Q: What does hybrid DFT (HSE06) give for the (1 1 0) surface of Bi3Te2Se2 (#12) (4.2 Å film)?
A: The work function is 4.63 eV.

Q: What does optPBE-vdW give for the (11-20) surface of SnTe2 (#164) (10.7 Å film)?
A: The surface energy is 0.41 J/m2.

Task: estimate the DFT (r2SCAN) result for a neutral vacancy on the Ni sublattice (VNi) in NiBa4 (#43) (30-atom cell).
Answer: mean outward shift of the defect site's first shell of neighbours 0.142 Å and largest shift of a host atom 0.185 Å

Q: What does HSEsol give for the (0 1 0) surface of SnSi6C (#8) (3.6 Å film)?
A: The ionization potential is 5.08 eV.

Task: estimate the MACE-MPA-0 (machine-learned potential) result for PtNi4Cu4 (I4/mmm).
Answer: elastic constant C44 105.9 GPa, Poisson's ratio (Hill average) 0.323, longitudinal speed of sound in a polycrystal 4.946 km/s, transverse speed of sound in a polycrystal 2.531 km/s and elastic Debye temperature 369.1 K

Q: What does r2SCAN+rVV10 give for an As-for-Ge substitution (AsGe) (9-fold site) in Y5Ge3 (#69) (1 in 12)?
A: The density of states within about 0.4 eV of the Fermi level is 0.893 states/eV per atom.

As measured, bulk Ba3GeO (orthorhombic inverse perovskite, Pnma) has a band gap of 0.58 eV (ceramic, 300 K, diffuse reflectance).
Task: estimate the DFT (r2SCAN) result for the (1 0 0) surface of orthorhombic antiperovskite Ba3GeO (15.1 Å film).
Answer: calculated band gap 0.19 eV

Task: estimate the mBEEF result for PdV7 (#229) (remark: doubtful: the average over energy may be far from the value at the Fermi level itself, and can even change the other way).
Answer: density of states within about 0.4 eV of the Fermi level 1.245 states/eV per atom

Task: estimate the DFT (PBEsol) result for a N-for-C substitution (NC) in tetragonal YC2 (1 in 16).
Answer: density of states within about 0.4 eV of the Fermi level 0.253 states/eV per atom

Q: What does DFT (r2SCAN) give for the (0 1 0) surface of Al2Ga4Ca3 (#12) (4.4 Å film)?
A: The surface energy is 0.96 J/m2.

Task: estimate the DFT (PBEsol) result for AgDyTe2 (#113) (remark: doubtful).
Answer: density of states within about 0.2 eV of the Fermi level 1.415 states/eV per atom

Task: estimate the DFT (PBEsol) result for TiTaIn2 (P4/mmm).
Answer: volume 18.6 Å³/atom

Q: What does hybrid DFT (HSE06) give for FeCaBaN2 (#12) (remark: not the ground state)?
A: The magnetic moment is 0.60 μB/atom.

Task: estimate the r2SCAN+SOC result for a Sb-for-Sn substitution (SbSn) (site 2 of 2) in Sn4CaSe5 (#71) (1 in 12) (remark: doubtful: the k-points may have missed a band edge, or a crossing of bands).
Answer: calculated widest gap near the Fermi level 0.225 eV

Q: What does DFT (PBEsol) give for Sc2InSi2 (P4/mbm)?
A: The formation energy is -0.66 eV/atom.

Q: What does DFT (PBEsol) give for a Rh-for-Ir substitution (RhIr) in CuAg3Co3Ir (#115) (1 in 4)?
A: The density of states within about 0.4 eV of the Fermi level is 1.052 states/eV per atom, the spin polarisation near the Fermi level is -63.52 %, the net spin moment of the cell is 24.01 μB and the largest spin moment on one atom is 1.819 μB.

Q: What does hybrid DFT (HSE06) give for the (1 0 0) surface of CuAgF3 (#62) (8.3 Å film) (remark: doubtful)?
A: The magnetic moment is 0.20 μB/atom.

Task: estimate the vdW-DF-cx result for CsVN2 (Fd-3m).
Answer: electron effective mass 0.21 m_e

Task: estimate the HSEsol result for the (10-10) surface of Pd2Co3Fe (#164) (4.5 Å film) (remark: doubtful: it includes the strain energy of another functional's geometry).
Answer: surface energy 1.95 J/m2

Q: What does HSE06+BSE give for SnSrH6 (#148)?
A: The reflectance at 589 nm is 18.64 % and the refractive index at 589 nm is 2.519.

Q: What does hybrid DFT (HSE06) give for a P-for-N substitution (PN) (next to 1 Y and 5 Zr) in Zr2YN3 (#139) (1 in 15)?
A: The substitution energy is 2.23 eV.

Task: estimate the DFT (PBEsol) result for Fr2GeAs2 (#72).
Answer: volume 37.3 Å³/atom

Q: What does revM06 give for a neutral vacancy on the Ag sublattice (VAg) in FeAgI4 (#82) (30-atom cell) (remark: not the ground state; doubtful)?
A: The calculated widest gap near the Fermi level is 2.185 eV.

Q: What does DFT (PBEsol) give for Ga substituting for As in Ba3Ca3As2P4 (P-62m) (1 in 6)?
A: The calculated gap between filled and empty levels is 0.117 eV.

Q: What does DFT (r2SCAN) give for the (1 0 0) surface of AlCaSi (#109) (12.6 Å film)?
A: The surface energy is 0.98 J/m2.

Q: What does PBEsol+SOC give for PtNi3 (R-3m)?
A: The calculated band gap is 0.00 eV.

Q: What does rVV10 give for a 2D sheet of Mo2S2SeTe (#6) (2 layers)?
A: The hole mass (harmonic mean over directions) is 3.000 m_e.

Task: estimate the optPBE-vdW result for RbCdSbBr5Cl (P1) (remark: doubtful: it relaxed to a cell whose proportions differ from the given one's by over 8%).
Answer: formation energy -1.27 eV/atom

Task: estimate the PET-MAD-S 1.6 (machine-learned potential) result for the (1 0 0) surface of GaIr2Ta (#139) (6.0 Å film).
Answer: surface energy 2.70 J/m2

Task: estimate the PET-MAD-S 1.6 (machine-learned potential) result for Zn2Cd3Te3Se2 (#8).
Answer: volume 29.7 Å³/atom

Q: What does r2SCAN+D3(BJ)-ATM give for the (11-20) surface of V4ZnC2S (P-6m2) (6.0 Å film)?
A: The surface energy is 2.63 J/m2.

Task: estimate the MACE-MPA-0 (machine-learned potential) result for ZnCo2ScGe2 (#164).
Answer: elastic constant C44 54.10 GPa, Poisson's ratio (Hill average) 0.294, longitudinal speed of sound in a polycrystal 5.121 km/s, transverse speed of sound in a polycrystal 2.765 km/s and elastic Debye temperature 374.7 K